Calculated properties

With HSE06@PBE, we obtain for Ca$_{2}$Zn$_{2}$S$_{3}$Se in P3m1 a calculated E$_{g}$ (direct) of 2.478 eV.
With PBEsol, we obtain for trigonal Cs$_{3}$Sb$_{2}$Cl$_{9}$ in P321 (at a pressure of 8 GPa) a cell volume per atom of 24.8 Å³/atom. Experimentally, Cs3Sb2Cl9 (P321) at ambient pressure has a volume of 33.68 Å³/atom (diffraction).
With rSCAN, we obtain for SrFe$_{2}$P$_{4}$O$_{14}$ in P$\bar{1}$ (under biaxial strain of +1.5% in the (001) plane) (remark: not the ground state; doubtful) an electron band mass of 7.79 m_0.
With PBE+D3(BJ), we obtain for WMoS$_{4}$ in Pm a cell volume per atom of 17.3 Å³/atom.
With PBE, we obtain for ScTaO4 in P21 (+0.5% uniaxial strain along [100]) a cell volume per atom of 11.2 Å³/atom.
With PBEsol, we obtain for PbZnSeTe in P3m1 (remark: doubtful) an average high-frequency dielectric constant of 9.761 and a long-wavelength refractive index n$_{∞}$ averaged over polarisation directions of 3.124.
With PBEsol, we obtain for SnGe$_{7}$C$_{4}$ in Cm an E$_{form}$ of 0.54 eV atom⁻¹.
Calculations on PtCo$_{3}$SnS$_{2}$ in R$\bar{3}$m (ε = +1.6% along [0001], all other strain components zero) with PBEsol yield a largest atomic spin magnetic moment of 0.806 Bohr magnetons, an energy relative to the unstrained structure of 1.973 meV per atom and a uniaxial stress (tension positive) of 3.106 GPa.
Calculations on Ag2Ti8CrO19 in C2/m with PBE+U yield a largest atomic spin magnetic moment of 2.650 Bohr magnetons.
Calculations on a sheet of TiTe2 with PBEsol yield an electronic density of states near the Fermi level (within about 0.2 eV) of 0.497 states/eV per atom and a mean in-plane stiffness (2D Young's modulus) of 42.03 N/m.
Calculations on GaAl2As3 in P3m1 (-1% biaxial strain in the (11-20) plane) with r²SCAN yield a cell volume per atom of 22.5 Å³/atom.
Calculations on PbGeSi2N4O2 in P1 with HSE06 yield a calculated electronic band gap of 2.92 eV.
With vdW-DF-C09, we obtain for Mo$_{3}$WS$_{8}$ in Pmm2 a calculated E$_{g}$ (direct) of 1.402 eV.
Calculations on Fe$_{5}$B$_{2}$Si in I4/mcm with PBE yield a magnetization M of 1.08 Bohr magnetons per atom. Experimentally, it has a saturation moment per atom of 1.169 μB (tetragonal Cr5B3-type, powder, 10 K, M(H) magnetisation).
With PBEsol, we obtain for MgHgSeTe in R3m a density of 5.878 g cm⁻³, a mean nearest-neighbour (NN) spacing of 2.677 Å, a lattice constant a of 4.436 Å, a cell length c of 21.45 Å and a mean Mg-site bond distance (CN = 4) of 2.676 Å.
Calculations on PdSi in Pm$\bar{3}$m (at a pressure of 1.5 GPa) with PBEsol yield an electronic density of states near the Fermi level (within about 0.2 eV) of 0.331 states/eV per atom, an average Fermi velocity of 9.430 10⁵ m/s and an enthalpy relative to the Pnma phase of 256.3 meV per atom.
Calculations on TiCo6Ge6 in P6/mmm with PBEsol yield a lattice constant a of 4.961 Å, a cell length c of 7.643 Å, a density of 8.534 g cm⁻³, a mean nearest-neighbour (NN) spacing of 2.421 Å, a minimum first-shell distance around Ti of 2.550 Å and a longest Ti–X distance (X = first-shell neighbor) of 3.125 Å.
With PBE, we obtain for Sr$_{2}$HfSnO$_{6}$ in P4/m a directionally averaged hole effective mass (harmonic mean) of 1.190 m_0.
With LDA, we obtain for CaReH$_{9}$ in P6$_{3}$/mmc a cell volume per atom of 7.7 Å³/atom.
With PET-OMat-S (machine-learned potential), we obtain for Zr$_{2}$TiNiSi$_{4}$ in Pm (remark: without LO-TO splitting) a highest phonon wavenumber at q = 0 (without LO–TO splitting) of 414 1/cm.
With PBEsol+D3(BJ), we obtain for rutile GeO$_{2}$ in P4$_{2}$/mnm (under biaxial strain of +1.5% in the (001) plane, other dimensions fixed) an energy relative to the unstrained structure of 5.945 meV per atom and a mean biaxial stress (tension positive) of 6.929 GPa.
With PBE, we obtain for orthorhombic IrSi an electronic density of states near the Fermi level (within about 0.2 eV) of 0.437 states/eV per atom.
With r2SCAN+rVV10, we obtain for a sheet of Ge2SSe a calculated E$_{g}$ (direct) of 1.246 eV.
With AM05, we obtain for TaZrTi$_{2}$N$_{4}$ in C2/m (remark: doubtful: it includes the strain energy of another functional's geometry) an E$_{form}$ of -1.62 eV atom⁻¹.